DFT results

With TASK, we obtain for MgTiO3 in Cmcm a calculated E_g of 2.89 eV. Experiment gives MgTiO3 (R-3) a band gap of 3.7 eV (298 K).
Calculations on Ba2PtAu in R3m with rVV10 (remark: doubtful: it includes the strain energy of another functional's geometry) yield a ΔH_f of -0.63 eV/atom.
Calculations on orthorhombic ordered In0.5Ga0.5P in Cmmm, No. 65 (superlattice with a 1 + 1 repeat) with r²SCAN yield an orientationally averaged effective hole mass (harmonic average) of 0.255 m0.
With PBE0, we obtain for monoclinic V2CoIrNi2Si6 in Pm, No. 6 (superlattice with a 1 + 1 repeat) a calculated E_g of 1.18 eV.
Calculations on MgCdHg2Se4 in Pmm2 with PET-OMAD-S (machine-learned potential) yield a cell volume per atom of 27.9 Å3/atom.
With LDA, we obtain for orthorhombic Ba2LiCuAs2 in Amm2, No. 38 (superlattice with a 2 + 2 repeat) (remark: doubtful: the gap is so narrow that the bands may be inverted) an orientationally averaged effective hole mass (harmonic average) of 0.341 m0.
Calculations on rhombohedral CdSc2O in R-3m, No. 166 with GGA-PBEsol yield a ΔH_f of -1.66 eV/atom.
Calculations on tetragonal ordered InAs0.5P0.5 in P4/mmm, No. 123 (superlattice with a 3 + 3 repeat) with r²SCAN yield a calculated density of 6.369 g/cm³, an average nearest-neighbor distance of 2.755 Å, an a-axis lattice constant of 3.946 Å, a cell parameter along the c axis of 16.85 Å, an average bond length from P to its 6 closest atoms of 2.773 Å and an average bond length from As to its 6 closest atoms of 2.820 Å.
Calculations on orthorhombic perovskite barium titanate with SevenNet-l3i5 (machine-learned potential) yield a cell volume per atom of 13.6 Å3/atom. As measured, it has a volume of 12.87 Å³/atom (diffraction).
Calculations on AlB2-type CaSi2 in P6/mmm with HSE yield a density of states within about 0.4 eV of the Fermi energy of 0.395 states/eV per atom.
Calculations on cristobalite-type germanium dioxide in P41212, No. 92 with GGA-PBEsol yield a cell volume per atom of 14.9 Å3/atom. Experimentally, GeO2 (P42/mnm) has a volume of 9.22 Å³/atom (diffraction).
With rMS-RPBEl, we obtain for trigonal HfVS4 in P-3m1, No. 164 a total magnetic moment per atom of 0.17 μB per atom.
Calculations on tetragonal RhAl4 in I4/m, No. 87 with PBEsol+DMFT yield a maximum dynamically screened moment of a d shell in the paramagnetic state of 0.052 μB, a largest instantaneous d-electron local moment of 1.154 μB and a quasiparticle mass enhancement factor m*/m_b of 1.032.
With GGA-PBEsol, we obtain for tetragonal Co2AgAl in P4/mmm, No. 123 a ΔH_f of 0.04 eV/atom.
With PBEsol+D3, we obtain for triclinic Zn2SnPbPBi2Sb in P1, No. 1 (superlattice with a 1 + 1 repeat) a density of states within about 0.4 eV of the Fermi energy of 0.172 states/eV per atom.
With GGA-PBEsol, we obtain for monoclinic Pb3SnS2Te2 in Cm, No. 8 an onset of the high-absorption region (α ≥ 10/μm) of 1.014 eV, a reflectance (589 nm) of 62.45 %, a refractive index at 589 nm of 5.734, a 589 nm extinction coefficient of 3.968, a refractive index at 193 nm of 1.095 and a 193 nm extinction coefficient of 1.690.
With MACE-MPA-0 (machine-learned potential), we obtain for orthorhombic Mn2Ir5Rh5 in Pmma, No. 51 (superlattice with a 2 + 2 repeat) a G_Hill of 157.6 GPa, an E_Hill of 397.9 GPa, a Hill-averaged Poisson ratio of 0.262, a longitudinal sound velocity v_l (polycrystalline) of 5.604 km/s, a shear sound speed (polycrystalline) of 3.181 km/s and a θ_D^el of 436.0 K.
With rev-vdW-DF2, we obtain for monoclinic LiTlBr2Cl2 in P21/m, No. 11 (superlattice with a 2 + 2 repeat) an average bond length from Cl to its 3 closest atoms of 2.620 Å and an average bond length from Br to its 3 closest atoms of 2.801 Å.
With r2SCAN-L, we obtain for tetragonal Ti4Mn3Rh in P4/mmm, No. 123 a cell volume per atom of 13.5 Å3/atom.
Calculations on orthorhombic Ir2Co3Ni3 in Pmn21, No. 31 (superlattice with a 2 + 2 repeat) with PBEsol+DMFT yield a maximum dynamically screened moment of a d shell in the paramagnetic state of 0.887 μB, a largest instantaneous d-electron local moment of 1.664 μB and a quasiparticle mass enhancement factor m*/m_b of 2.053.
With PET-MAD-S 1.6 (machine-learned potential), we obtain for monoclinic Ti2NbMo3 in C2/m, No. 12 a K_0 of 149 GPa.
With HSE, we obtain for trigonal Mg2ZnAs2 in P3m1, No. 156 a ΔH_f of -0.59 eV/atom.
With PBEsol+DMFT, we obtain for orthorhombic ZrTiTa2Co2 in Cmmm, No. 65 (superlattice with a 1 + 1 repeat) a maximum dynamically screened moment of a d shell in the paramagnetic state of 0.149 μB, a largest instantaneous d-electron local moment of 1.618 μB and a quasiparticle mass enhancement factor m*/m_b of 1.149.
Calculations on rhombohedral Sr2SbBr in R-3m, No. 166 with r²SCAN yield a cell volume per atom of 37.1 Å3/atom.